Ti8Ir3Ag in P4/mmm, on the lattice of Ti8Co3Ag
functional: DFT (r2SCAN)
mean density of states in a window of roughly ±0.4 eV centred on EF: 0.459 states/eV per atom

Ca5N2SeS in Cm
functional: HLE17
me*: 0.48 m_e

Ta2Pt in I4/mcm
functional: PET-OMat-S (machine-learned potential)
V/N: 17.7 Å³/atom

V3N in P6322
functional: WC
mean density of states in a window of roughly ±0.2 eV centred on EF: 1.160 states/eV per atom

C2As2F12N2Te4 in P21/c
functional: HSE06+D3
V/N: 19.2 Å³/atom

RhCo6 in C2/m, +1% biaxial strain in the (001) plane
functional: DFT (r2SCAN)
a-axis lattice constant: 11.00 Å
b lattice parameter: 2.582 Å
c: 6.151 Å
mass density: 9.349 g/cc
mean distance to the closest neighbouring atom: 2.472 Å
minimum first-shell coordination distance d_min of Co: 2.450 Å

CdSnAs2 in Ama2
functional: DFT (r2SCAN)
reflectivity at 589 nm: 33.31 %
real part of the complex refractive index at 589 nm: 3.325
extinction coefficient at 589 nm: 1.112
real part of the complex refractive index at 193 nm: 1.216
extinction coefficient at 193 nm: 2.307
measured: CdSnAs2 (I-42d): refractive index = 3.7 (experimental value quoted from a compilation)

Bi3AlO in Pm-3m
functional: DFT-PBEsol
mass density: 9.487 g/cc
mean distance to the closest neighbouring atom: 2.650 Å
a-axis lattice constant: 4.895 Å
average Bi-site bond length (2 nearest neighbors): 2.447 Å

MgZn7O8 in Cm, -0.8% biaxial strain in the (100) plane
functional: rigid-ion Morse (force field)
energy difference ΔE with respect to the unstrained lattice: 0.854 meV atom⁻¹
half-trace of the in-plane stress tensor (compression negative): -1.473 GPa

Cs2SnCl3Br in I4mm
functional: hybrid DFT (HSE06)
calculated VBM–CBM gap: 2.18 eV

CaReF6 in R-3, -0.8% uniaxial strain along [0001]
functional: SevenNet-0 (machine-learned potential)
remark: doubtful
V/N: 19.2 Å³/atom

Li3VS3Te in R3m
functional: DFT-PBEsol
remark: doubtful
c: 9.700 Å

V2CoNi2Si4 in P3m1
functional: DFT-PBEsol
V/N: 13.2 Å³/atom

Cd2Mn2SeTe3 in P3m1
functional: hybrid DFT (HSE06)
calculated VBM–CBM gap: 1.45 eV

ZrNbGa in I4/mmm
functional: hybrid DFT (HSE06)
calculated VBM–CBM gap: 0.00 eV

SnCd5Se3TeS2 in Cm
functional: optB88-vdW
mean density of states in a window of roughly ±0.4 eV centred on EF: 0.095 states/eV per atom

YPd2Al in P6_3/mmc, -1% biaxial strain in the (0001) plane
functional: DFT (r2SCAN)
V/N: 18.5 Å³/atom

CoGaAl2 in Cmcm, -3% biaxial strain in the (010) plane, other dimensions held
functional: DFT-PBEsol
mean density of states in a window of roughly ±0.2 eV centred on EF: 0.334 states/eV per atom
energy difference ΔE with respect to the unstrained lattice: 21.41 meV atom⁻¹
half-trace of the in-plane stress tensor (compression negative): -8.944 GPa

Tl4CdHgSi2Se8 in P-42m, on the lattice of Tl4CdHgSi2Te8
functional: SOGGA11-X
remark: doubtful
extinction coefficient at 589 nm: 0.000

MnInF6 in R-3m
functional: hybrid DFT (HSE06)
mean density of states in a window of roughly ±0.2 eV centred on EF: 0.013 states/eV per atom
maximum site-projected spin moment: 2.606 μB

CuAgCdPbSe2Te2 in P1
functional: PET-MAD-S 1.6 (machine-learned potential)
remark: without LO-TO splitting
ω_max(Γ): 196 cm⁻¹

Ti2Nb3Ru5 in P4/mmm
functional: r²SCAN+SOC
calculated VBM–CBM gap: 0.00 eV

Mn2FeSi in F-43m
functional: hybrid DFT (HSE06)
remark: doubtful
calculated VBM–CBM gap: 0.00 eV

Ni2In-type MnNiSi
functional: DFT (r2SCAN)
mean density of states in a window of roughly ±0.2 eV centred on EF: 0.571 states/eV per atom
degree of spin polarisation around EF: -53.31 %
maximum site-projected spin moment: 3.560 μB